Simulation summary

According to MACE-MPA-0+D3(BJ) (machine-learned potential), PbZn7O8 (No. 156) has an arithmetic mean of the Voigt and Reuss shear moduli of 23.79 GPa, a VRH Young's modulus of 66.59 GPa, an elastic tensor component C11 of 146.7 GPa, an elastic tensor component C12 of 97.82 GPa, an elastic tensor component C13 of 85.88 GPa and an elastic tensor component C33 of 162.7 GPa.
According to DFT (PBEsol), Fe2CoPd9 (P4/mmm) (+4.5% shear strain between [001] and [100]) has a mean nearest-neighbour distance of 2.636 Å, a distance from palladium to the closest atom in its first coordination shell of 2.631 Å and a distance from Pd to its farthest first-shell neighbor of 2.770 Å.
According to DFT (PBEsol), RuCo2PdNi4 (No. 47) has a DOS within ~0.2 eV of EF of 1.640 states/eV per atom, a spin polarisation of the electronic states near the Fermi level of -32.45 %, a largest local magnetic moment (spin contribution) of 1.445 μ_B, a MCA energy (positive for easy-axis anisotropy) of -0.025 meV per atom, a volumetric magnetocrystalline anisotropy Kmc (positive for easy axis, negative for easy plane) of -0.353 MJ/m³ and an orbital part of the moment on the most strongly magnetic element of 0.079 μ_B.
According to DFT (r2SCAN), magnesium pyrovanadate (Mg2V2O7) (No. 2) (biaxial ε∥ = +1.5%, (001) plane) (remark: doubtful) has a harmonic average of the effective mass of holes over crystal directions of 2.664 m0.
According to DFT (PBEsol), cupric oxide (CuO) (No. 131) (biaxially strained by +2.25% in the (110) plane, cell otherwise fixed) has a calculated E_gap of 0.00 eV.
At the DFT-LDA level, CrHfPt6 (No. 123) shows a net magnetization of 0.34 μB per atom.
According to PBEsol+D3, chalcopyrite-type CuPN2 has an E_f of -0.45 eV/atom.
At the DFT (PBEsol) level, CuScS2 (No. 115) shows an E_f of -1.17 eV/atom.
According to PET-MAD-S 1.6 (machine-learned potential), Cu2HgSiSe2Te2 (Aem2) has an E_f of -0.21 eV/atom.
According to DFT (r2SCAN), Sn2Ge3C (Cm) has a cell volume per atom of 22.1 Å³ per atom.
According to WC, CuSnZn2O4 (No. 25) has a DOS within ~0.2 eV of EF of 0.588 states/eV per atom.
At the vdW-DF-C09 level, SrCd6Zn4 (No. 187) shows a DOS within ~0.4 eV of EF of 0.280 states/eV per atom.
According to DFT (PBEsol), Ba3V2O7 (No. 139) (AFM stacking of FM (100) layers) has a DOS within ~0.4 eV of EF of 0.342 states/eV per atom and a largest local magnetic moment (spin contribution) of 0.214 μ_B.
At the DFT (r2SCAN) level, Pt4Ni4Ga (I4/mmm) shows a cell volume per atom of 13.1 Å³ per atom.
According to DFT (PBEsol), KRuBi2O6 (R3) (-2.4% biaxial strain in the (0001) plane) has a reflectivity at 589 nm of 19.92 %, a n(589 nm) of 2.233, an extinction coefficient k at 589 nm of 0.838, a n(193 nm) of 1.849 and an extinction coefficient k at 193 nm of 1.786.
According to PET-MAD-S 1.6 (machine-learned potential), Cs2PdHgBr6 (No. 139) has an E_f of -1.28 eV/atom.
According to PBEsol+DMFT, MnFeZrGe2 (No. 119) (biaxial ε∥ = +2%, (110) plane) has a largest long-lived d-shell local moment in the paramagnetic state of 2.694 μ_B and a maximum short-time (τ = 0) d-shell moment of 3.041 μ_B.
According to DFT (r2SCAN), Ti2Si3C5 (I-4m2) (on the lattice of Hf2Si3C5) has a mean nearest-neighbour distance of 1.987 Å and an average distance from the Ti site to its 4 nearest neighbors of 2.076 Å.
At the DFT (r2SCAN) level, Sn7S2Se2Te3 (No. 166) shows a cell volume per atom of 28.4 Å³ per atom.
According to MS2, ordered Na0.5Li0.5BC (No. 187) (under uniaxial strain of +3% in the [0001] direction) has a harmonic average of the effective mass of holes over crystal directions of 0.622 m0.
According to DFT (r2SCAN), V3GeSi5 (No. 107) has an E_f of -0.32 eV/atom.
At the DFT (r2SCAN) level, MnIr2 (No. 63) (remark: not the ground state; doubtful) shows a cell volume per atom of 13.0 Å³ per atom.
At the hybrid DFT (HSE06) level, CaTeF6 (No. 71) (in the unit cell of SrTeF6) shows a calculated E_gap of 5.66 eV.
According to r2SCAN+SOC, BaScO6I (No. 149) has a calculated E_gap of 3.01 eV.
At the DFT (PBEsol) level, ScCr2B6 (No. 191) shows an E_f of -0.57 eV/atom.
At the DFT (PBEsol) level, Ta6CrMo5 (No. 71) shows a cell volume per atom of 16.0 Å³ per atom.
At the SevenNet-0 (machine-learned potential) level, Sn2SiGeO8 (Pmma) shows an E_f of -1.83 eV/atom.
According to BEEF-vdW, zinc diphosphide (ZnP2) (No. 160) (biaxial ε∥ = -0.5%, (11-20) plane) has a cell volume per atom of 16.5 Å³ per atom. Experiment gives unstrained ZnP2 (P43212) a volume of 19.82 Å³/atom (diffraction).
At the GAM level, CsAs4N3O6 (No. 191) (+1.8% [1-100]/[11-20] shear strain) shows an average electron effective mass of 0.45 m0.
At the PET-OMat-S (machine-learned potential) level, ordered Mg0.8Hg0.2Se (No. 139) (remark: without LO-TO splitting) shows a maximum zone-center phonon frequency (no LO-TO splitting) of 244 cm-1.
At the DFT (r2SCAN) level, Cu3PSe4 (Pmn21) (-3% biaxial strain in the (001) plane, other dimensions held) shows a mean nearest-neighbour distance of 2.275 Å, a distance from copper to the closest atom in its first coordination shell of 2.334 Å and a distance from Cu to its farthest first-shell neighbor of 2.378 Å.
According to MACE-MPA-0 (machine-learned potential), ordered In0.5Sc0.5BN2 (No. 156) has a cell volume per atom of 10.1 Å³ per atom.